Simulation summary

[PET-OMat-S (machine-learned potential)] tetragonal ordered Ge₀.₂₅Si₀.₇₅ (P4̄m2, no. 115), -4.5% (001) biaxial strain (remark: without LO-TO splitting): ω_max(Γ) = 503 cm⁻¹; vs experiment: Ge0.25Si0.75 (diamond-type random alloy, Fd-3m): highest zone-centre phonon = 502 cm⁻¹ (film, 300 K, Raman scattering)
[rev-vdW-DF2] trigonal WZrHfSe₆ (P3m1, no. 156): density of states within about 0.2 eV of the Fermi energy = 0.265 states/eV per atom
[r2SCAN] rhombohedral FeCoC₄ (R3̄m, no. 166): density of states within about 0.2 eV of the Fermi energy = 0.598 states/eV per atom
[TPSS] tetragonal CrVY₂O₆ (P4/mmm, no. 123): net magnetic moment μ = 0.48 μB/atom
[r2SCAN] PbTiSe₂Te₂, 2D slab, keeping the TiSnSe₂Te₂ lattice: density of states within about 0.2 eV of the Fermi energy = 0.406 states/eV per atom
[SevenNet-l3i5 (machine-learned potential)] In4HfZrSi2O14 (Cm): wavenumber of the lowest-lying optical phonon at the Brillouin zone centre (negative if imaginary) = 55.35 cm⁻¹
[PBE] triclinic BiLi₂AsF₁₂ (P1̄, no. 2), +1.6% (001) biaxial strain: longest As–neighbour distance in the first coordination sphere = 1.770 Å, (001) out-of-plane strain = -0.622 %
[BLYP] orthorhombic ZrO₂ (Pca2₁, no. 29): theoretical band-gap energy = 3.89 eV; vs experiment: ZrO2 (phase not stated): band gap = 6.0 eV (298 K)
[PBE+D3(BJ)] rhombohedral AlScSe₂Te (R3m, no. 160): V/N = 24.1 Å³/atom
[LDA] 4H-SiC (P63mc): V/N = 10.1 Å³/atom; vs experiment: SiC (R3m): volume = 10.33 Å³/atom (diffraction)
[PBEsol] VOF (P21/c) (remark: doubtful: it includes the strain energy of another functional's geometry): enthalpy of formation = -2.41 eV atom⁻¹
[PBE] monoclinic Ga₃InSc₂N₆ (Cm, no. 8): unit-cell parameter a = 9.616 Å, lattice parameter b = 4.466 Å, unit-cell parameter c = 6.514 Å, crystal density = 5.972 g cm⁻³, mean nearest-neighbor separation = 2.037 Å, lattice angle β of the conventional cell = 98.20 degrees
[PET-MAD-S 1.6 (machine-learned potential)] Ga3AlN3P (P3m1), +3% shear strain between [11-20] and [1-100]: elastic strain energy = 2.766 meV/atom, τ = 2.276 GPa
[PBE] orthorhombic ordered Ga₀.₇₅Al₀.₂₅P (Amm2, no. 38), +2% (001) biaxial strain: V/N = 21.3 Å³/atom
[r2SCAN] hexagonal Ni₂Si (P6₃/mmc, no. 194), keeping the Ni₂Ge lattice: density of states within about 0.2 eV of the Fermi energy = 0.585 states/eV per atom, largest on-site spin moment = 0.000 μB
[PET-MAD-S 1.6 (machine-learned potential)] tetragonal ordered Ge₀.₅Si₀.₅O₂ (P4̄2₁m, no. 113): V/N = 8.5 Å³/atom
[LDA] Cu3AgCl4 (P-43m): enthalpy of formation = -0.52 eV atom⁻¹
[LDA] rhombohedral Sn₂Ag₃Co₃ (R3m, no. 160) (remark: doubtful): V/N = 14.9 Å³/atom
[r2SCAN] trigonal ordered Ge₀.₂₅Si₀.₇₅O₂ (P3, no. 143), at p = 6 GPa: unit-cell parameter a = 4.788 Å, unit-cell parameter c = 8.668 Å, crystal density = 2.749 g cm⁻³, mean nearest-neighbor separation = 1.606 Å, shortest Si–neighbor distance in the first coordination shell = 1.585 Å, longest Si–neighbour distance in the first coordination sphere = 1.611 Å
[PET-OMat-S (machine-learned potential)] rhombohedral ordered In₀.₂Al₀.₈ (R3̄m, no. 166): V/N = 18.9 Å³/atom
[HSE06@PBE] Cd2ZnSeTe2 (Imm2): theoretical band-gap energy = 1.29 eV
[PBEsol] rhombohedral CdSiO₃ (R32, no. 155): theoretical band-gap energy = 1.68 eV; vs experiment: CdSiO3 (P21/c): band gap = 5.1 eV (powder, 10 K, synchrotron UV-VUV luminescence excitation edge)
[PBE] cubic perovskite CdCsF₃ (Pm3̄m, no. 221), +2% (111) biaxial strain: elastic strain energy = 3.669 meV/atom, average in-plane stress (tensile positive) = 1.583 GPa
[BLYP] tetragonal ScMgS₂I (I4̄m2, no. 119), -0.75% (001) biaxial strain: elastic strain energy = 0.574 meV/atom, average in-plane stress (tensile positive) = -0.387 GPa